Computed values

DFT-PBEsol predicts that rhombohedral ordered AlAs0.875Sb0.125 in R3 has an enthalpy of formation of -0.26 eV atom⁻¹.
PET-OMAD-S (machine-learned potential) gives trigonal Sn5Ge6C in P3m1 a G_Hill of 18.70 GPa, an aggregate Young's modulus Y (VRH) of 50.23 GPa, an elastic stiffness c11 of 71.78 GPa, an elastic stiffness c12 of 42.47 GPa, an elastic stiffness c13 of 37.15 GPa and an elastic stiffness c33 of 107.0 GPa.
PET-OMat-S (machine-learned potential) predicts that tetragonal V2CrMn in P4/mmm has a volume of 12.1 Å3/atom.
Stillinger-Weber (force field) predicts that monoclinic Zn3CdHgSeTe4 in Pm has a volume of 29.2 Å3/atom.
rVV10 gives C18H12P4 in P-1 (at 2 GPa) a hole effective mass (harmonic mean over directions) of 0.545 m_0.
OFR2 predicts that hexagonal Sc6ZnS2 in P-62m (P-62m order with 0% unlike pairs) has a mean density of states in a window of roughly ±0.4 eV centred on EF of 1.119 states/eV per atom.
PBEsol+DMFT predicts that tetragonal Co2PdFe4 in I4mm has a maximum long-time d-shell magnetic moment in the paramagnetic phase of 2.354 μB and a largest unscreened (instantaneous) d-shell local moment of 2.655 μB.
HSE06+D3 predicts that triclinic C18H10Cl2 in P-1 (at 3 GPa) has a theoretical bandgap energy of 1.57 eV.
DFT (r2SCAN) predicts that HfTiZr4Ga4 in P4/m (remark: doubtful) has a mean density of states in a window of roughly ±0.2 eV centred on EF of 0.625 states/eV per atom.
AM05 predicts that trigonal CsCdCoH6 in P312 (at 6 GPa) (remark: doubtful) has a hole effective mass (harmonic mean over directions) of 7.372 m_0.
DFT-PBEsol gives monoclinic K2Pt4SeS5 in Cm an enthalpy of formation of -0.70 eV atom⁻¹.
DFT (r2SCAN) predicts that orthorhombic Ba2IrPtIn4 in Amm2 (+2% uniaxial strain along [010]) (remark: doubtful) has a c lattice constant of 11.60 Å and a minimum first-shell distance around Ba of 3.109 Å.
DFT-PBEsol predicts that Sn3Ge4Si3 in Imm2 (+1.5% biaxial strain in the (001) plane) has a mean density of states in a window of roughly ±0.2 eV centred on EF of 0.036 states/eV per atom, a strain energy of 3.538 meV/atom and an average in-plane stress (σxx + σyy)/2 (tensile > 0) of 1.536 GPa.
hybrid DFT (HSE06) predicts that tetragonal magnesium boron nitride in P4/mmm (+2% biaxial strain in the (001) plane, other dimensions held) has an average nearest-neighbor distance of 1.754 Å, a minimum first-shell distance around N of 1.341 Å and a largest N–ligand distance in the first coordination shell of 2.219 Å.
revTPSS predicts that tetragonal MnAg9Au2 in P4/mmm has an enthalpy of formation of 0.01 eV atom⁻¹.
DFT-PBEsol gives monoclinic Y6O3N2 in C2/m (remark: without LO-TO splitting) a highest phonon wavenumber at q = 0 (without LO–TO splitting) of 460 cm^-1.
hybrid DFT (HSE06) gives AlB2-type PuB2 in P6/mmm (+3% uniaxial strain along [0001], other dimensions held) (remark: not the ground state) a magnetic moment of 1.57 μB per atom.
PET-OMat-S (machine-learned potential) gives orthorhombic Nb2TiMoSe8 in Pmm2 (remark: doubtful: it includes the strain energy of another functional's geometry) an enthalpy of formation of -0.80 eV atom⁻¹.
DFT (r2SCAN) predicts that Ru3Ni2Cu in P4mm (-0.75% biaxial strain in the (001) plane) has a volume of 12.3 Å3/atom.
AM05 predicts that hexagonal ScLiO2 in P63/mmc (remark: without LO-TO splitting) has a highest phonon wavenumber at q = 0 (without LO–TO splitting) of 920 cm^-1.
PBEsol+DMFT gives tetragonal MnNi5Cu2 in I4/mmm (at 4 GPa) a theoretical bandgap energy of 0.00 eV.
r2SCAN+D3(BJ) gives orthorhombic SnH3BrClF in Pnma a volume of 21.2 Å3/atom.
MS-B86bl predicts that orthorhombic Ti4BC in Imma has a mean density of states in a window of roughly ±0.4 eV centred on EF of 0.643 states/eV per atom.
DFT-PBEsol predicts that tetragonal ordered GaAs0.4Sb0.6 in I-4m2 (+1.6% uniaxial strain along [110]) has a theoretical bandgap energy of 0.00 eV.
PBEsol+D3 predicts that HgIn2S4 in I-4 has an electron effective mass m* of 0.14 m_0.
PET-OMat-S (machine-learned potential) gives tetragonal EuCuSF in P4/nmm (+1% uniaxial strain along [001]) a volume of 16.7 Å3/atom. Measurements on unstrained EuCuSF (P4/nmm) find a volume of 16.85 Å³/atom (diffraction).
DFT (r2SCAN) predicts that monoclinic W2Se in C2/m has a volume of 18.2 Å3/atom.
hybrid DFT (HSE06) predicts that tetragonal Co2AgAl in P4/mmm (remark: doubtful: it relaxed to a cell whose proportions differ from the given one's by over 8%) has a theoretical bandgap energy of 0.00 eV.
SCAN gives hexagonal Co2Al in P63/mmc (on the lattice of Pd2Al) a mean density of states in a window of roughly ±0.2 eV centred on EF of 0.620 states/eV per atom, a spin polarisation near the Fermi level of -59.41 % and a max. atomic spin moment ms of 2.014 μB.
MEAM (force field) predicts that orthorhombic Mo3Pt5 in Pbam (remark: without LO-TO splitting) has a highest phonon wavenumber at q = 0 (without LO–TO splitting) of 307 cm^-1.
AM05 gives tetragonal Sr2RuPt3Si4 in P-4m2 a volume of 17.7 Å3/atom.
PET-OMat-S (machine-learned potential) predicts that orthorhombic Zr3Ni4Ge2Si2 in Immm (+2% biaxial strain in the (010) plane) has a volume of 15.1 Å3/atom.